First-principles data

[PBEsol] Fe2Mn (Fmmm), (001) biaxial strain, ε = -4.5%: unit-cell parameter a = 2.636 Å, b lattice parameter = 3.735 Å, unit-cell parameter c = 12.26 Å, ρ = 9.165 g/cm³, nearest-neighbor distance averaged over all atoms = 2.286 Å, shortest center-to-vertex distance in the Mn coordination polyhedron = 2.286 Å
[r2SCAN+rVV10] PbSn3O4 (Cm): calculated lowest direct band-gap energy E_dir = 1.836 eV
[PET-MAD-S 1.6+D3(BJ) (machine-learned potential)] aluminum oxide (Al2O3) (R3m), under uniaxial strain of -2.4% in the [0001] direction: mean atomic volume = 8.8 Å3/atom [observed: unstrained Al2O3 (R-3c): volume 8.47 Å³/atom (300 K, diffraction)]
[PBE] Ni7Ru2Fe2Mn (Pmmm): DOS within ~0.4 eV of EF = 1.238 states/eV per atom, spin polarisation in the vicinity of the Fermi level = -0.99 %, largest single-site spin moment (m_max) = 2.765 Bohr magnetons